Computed values

tetragonal Ti5Pt3 (space group P-4m2) by PET-OMat-S (machine-learned potential) -> cell volume per atom 15.8 Å³/atom
γ-InSe (space group R3m), +1.2% biaxial strain in the (0001) plane by DFT (LDA) -> cell volume per atom 28.6 Å³/atom
hexagonal LiNbO2 (space group P63/mmc), +3% axial strain in the [11-20] direction by DFT-PBEsol -> cell volume per atom 9.6 Å³/atom; vs experimental value: unstrained LiNbO2 (P63/mmc): volume = 9.66 Å³/atom (diffraction)
rhombohedral Sb2S2Se (space group R-3m), at 2 gigapascals by DFT (LDA) -> cell volume per atom 22.7 Å³/atom
tetragonal Hf2WCu (space group P4/mmm) by DFT (LDA) -> cell volume per atom 16.7 Å³/atom
monoclinic Ba2SnGe (space group C2) by DFT-r2SCAN -> cell volume per atom 36.6 Å³/atom
trigonal Ga6Se5S (space group P3m1) by HSE06+D3(BJ) -> cell volume per atom 23.1 Å³/atom
monoclinic LiCuGa2Se3S (space group Cm) by PET-OMat-S (machine-learned potential) -> cell volume per atom 22.1 Å³/atom
grossite CaAl4O7 by DFT-r2SCAN -> cell volume per atom 12.4 Å³/atom; vs experimental value: volume = 12.32 Å³/atom (diffraction)
tetragonal Ba2Ca2Sb2O (space group I4/mmm) by r2SCAN-L -> cell volume per atom 30.1 Å³/atom
TiNiCu (space group I4mm) by EAM (force field) (remark: doubtful: it relaxed to a cell whose proportions differ from the given one's by over 8%) -> cell volume per atom 13.5 Å³/atom
tetragonal YInO2S (space group P4mm) by vdW-DF3-opt2 -> cell volume per atom 17.7 Å³/atom
monoclinic W2MoS3Se3 (space group Cm) by PET-OMAD-S+D3(BJ) (machine-learned potential) -> cell volume per atom 17.6 Å³/atom
Ga3AlBP5 (space group R3m) by HISS+SOC -> cell volume per atom 18.4 Å³/atom
open-framework Si (Si24) by PET-OMat-S (machine-learned potential) -> cell volume per atom 22.0 Å³/atom; vs experimental value: Si (Fd-3m): volume = 20.02 Å³/atom (300 K, diffraction)
tetragonal BaZnAsF (space group P4/nmm) by DFT-PBEsol -> cell volume per atom 20.7 Å³/atom